DFT results

Q: What does DFT-PBEsol give for rhombohedral NaZn4Bi2 in No. 166?
A: The density is 7.398 g/cm³, the mean distance to the nearest neighbour is 2.768 Å, the lattice constant a is 4.818 Å, the lattice constant c is 23.53 Å and the mean distance from the Zn site to its first shell of neighbours is 3.003 Å.

Task: estimate the EAM (force field) result for trigonal Ti2Ta in No. 156.
Answer: elastic constant C44 37.10 GPa

Task: estimate the PET-OMAD-S (machine-learned potential) result for orthorhombic In4TeSe2S in No. 42.
Answer: lowest optical phonon at the zone centre (negative if imaginary) -37.34 cm⁻¹

Q: What does DFT-PBEsol give for corundum-type Ga2O3?
A: The shear modulus (Hill average) is 95.84 GPa, the Young's modulus (Hill average) is 251.0 GPa and the energy relative to the C2/m structure is 7.13 meV/atom.
In the lab, Ga2O3 (R-3c) shows a Young's modulus of 283.4 GPa (film, (0001) face, nanoindentation). In the lab, Ga2O3 (β, C2/m) shows a shear modulus of 88 GPa (single crystal).